Calculated properties

Sn2Ge3S7Se3, nanosheet | DFT (PBE) (remark: doubtful) | EA: 5.52 eV
TaNbO5 (Pm), substitutional Zr impurity at the Nb site, 1-in-4 replacement | DFT (PBEsol) | lattice parameter a: 3.861 angstrom | unit cell dimension b: 3.871 angstrom | c-axis lattice parameter: 6.771 angstrom | average nearest-neighbor distance at the 6-coordinate dopant site: 2.084 angstrom | per-atom volume change ΔV/V_0: 1.500 %
LiAlH4 (P-43m) | PET-MAD-S 1.6 (machine-learned potential) | average volume per atom: 10.8 A^3/atom; vs experiment: LiAlH4 (P21/c): volume 11.47 Å³/atom (diffraction)
GaAlAs2(11-20) (P3m1), 12.0 Å thick | SevenNet-l3i5 (machine-learned potential) | E_surf: 0.56 J/m^2
Hf2ZrS6 (P-31m) | DFT (LDA) | calculated VBM–CBM gap: 0.63 eV
MoSeTe (R3m), nanosheet, 3 ML | DFT (LDA) (remark: doubtful) | EA: 3.64 eV
NiCo2Si6 (P-3m1) | DFT (PBEsol) | density of states N(E) averaged over approximately E_F ± 0.4 eV: 0.256 states/eV per atom
Li2FeNiO4(100) (I-4m2), 3.9 Å thick | PW91 | magnetic moment per atom: 0.64 μB/atom
SnGe7Se5Te2S (Pm) | rev-vdW-DF2 | calculated VBM–CBM gap: 0.51 eV
HfSnS4, sheet | DFT (PBEsol) | lattice parameter a: 3.612 angstrom | unit cell dimension b: 6.342 angstrom | distance between the outermost atomic planes: 2.925 angstrom
LiAgF2 (Pmn21), (100) surface, 7.8 Å film | DFT (PBEsol) | ionization potential (IP): 5.91 eV
Zr2CS MAX phase (P63/mmc) | DFT (PBE) | E_form: -1.43 eV per atom
ZrTiO4 (I-4m2), Nb substituting for Ti, 1 in 5 | BLYP | calculated largest eigenvalue gap in the neighborhood of the Fermi level: 2.502 eV | calculated HOMO-LUMO gap: 0.000 eV; vs experiment: undoped ZrTiO4 (alloy, Pbcn): band gap 3.65 eV (diffuse reflectance at room temperature)
B2 LiAg(110), 4.4 Å thick | PET-OMat-S (machine-learned potential) | E_surf: 0.61 J/m^2
TiTaCN (R3m) | BLYP (remark: doubtful: it includes the strain energy of another functional's geometry) | E_form: -1.21 eV per atom
CrSi2 (I4/mmm), (110) surface, 13.1 Å film | DFT (PBEsol) (remark: doubtful) | density of states N(E) averaged over approximately E_F ± 0.2 eV: 0.573 states/eV per atom